Formula; Symmetry; System; Functional; Computed smallest direct gap [eV]; experiment
GeSiO4; P21/c; -; PBE0+D3(BJ); 4.814; -
BiSeI (bismuth selenoiodide); Pnma, no. 62; under uniaxial strain of +1.6% in the [010] direction; DFT (LDA); 1.304; BiSeI (Pnma): smallest direct gap = 1.39 eV (film, room-temperature photoluminescence peak)
N4NbO4Ta3; Cm, no. 8; -; WC; 2.184; -
Ge2SbScTe5; P3m1, no. 156; +1.2% equibiaxial strain in (0001); GW (G0W0@PBE); 0.576; -
3C-silicon carbide; F-43m, no. 216; under uniaxial strain of +1.5% in the [110] direction; GW (G0W0@PBE); 5.459; unstrained SiC (3C, F-43m): smallest direct gap = 6.0 eV (298 K)
SiGe; R-3m; -; DFT-HSE06; 1.080; -
GaInO3; Cm, no. 8; -3% equibiaxial strain in (100); DFT-PBE; 1.184; unstrained GaInO3 (β-Ga2O3 type, C2/m): band gap = 3.3 eV (approximate)
AlGa2P3; Cmc21, no. 36; +2.4% biaxial strain in (100), no Poisson relaxation; revPBE; 1.675; -
LaLuO3 (lanthanum lutetium oxide); P3m1, no. 156; cell parameters taken from LaScO3; DFT-PBEsol; 4.335; unstrained LaLuO3 (perovskite, Pnma): optical gap = 5.6 eV
CO4Ti; I41/amd, no. 141; -; DFT-PBE; 2.168; -
GeSi9; Cm, no. 8; -; DFT-r2SCAN; 1.133; -
AlTaO4 (aluminium tantalate); C2/c, no. 15; -; DFT-PBEsol; 3.368; -
AsGa3N4; P3m1, no. 156; -; PBE0; 1.672; -
B2N3Sb; C2/m, no. 12; -; LAK; 0.768; -
Ga2InN3; Cm, no. 8; under uniaxial strain of -3% in the [010] direction; PBE+D3; 0.619; -
AuCsTe; Pmma, no. 51; -; GW (G0W0@LDA); 1.815; -